Simulation summary

SevenNet-0 (machine-learned potential) gives L12 Co3Ti (Pm-3m) (at 16 GPa) a volume per atom of 10.8 A^3/atom. Experiment gives Co3Ti (Pm-3m) at ambient pressure a volume of 11.38 Å³/atom (diffraction).
DFT (PBE) predicts that SnGeSi (P3m1) has a volume per atom of 26.6 A^3/atom.
PET-MAD-S 1.6+D3(BJ) (machine-learned potential) gives PbBi6Te10 (R-3m) (-2.25% biaxial strain in the (0001) plane) a volume per atom of 34.1 A^3/atom. In the lab, unstrained PbBi6Te10 (R-3m) shows a volume of 33.75 Å³/atom (diffraction).
SevenNet-l3i5 (machine-learned potential) predicts that MnTe2 (Pa-3) has a volume per atom of 25.0 A^3/atom.
rev-vdW-DF2 gives CoAgAl (I4mm) (-0.8% uniaxial strain along [001]) a volume per atom of 13.9 A^3/atom.
PET-MAD-S 1.6 (machine-learned potential) predicts that Au3CsO2 (P-3m1) (-1.5% biaxial strain in the (10-10) plane) (remark: doubtful: it relaxed to a cell whose proportions differ from the given one's by over 8%) has a volume per atom of 24.8 A^3/atom.
PET-OMAD-S (machine-learned potential) predicts that scheelite-type yttrium orthovanadate (I4_1/a) has a volume per atom of 11.6 A^3/atom. Experimentally, YVO4 (I41/amd) has a volume of 13.28 Å³/atom (diffraction).
DFT (PBE) predicts that PdPtRb4F12 (R-3m) (-1.6% biaxial strain in the (0001) plane) has a volume per atom of 18.8 A^3/atom.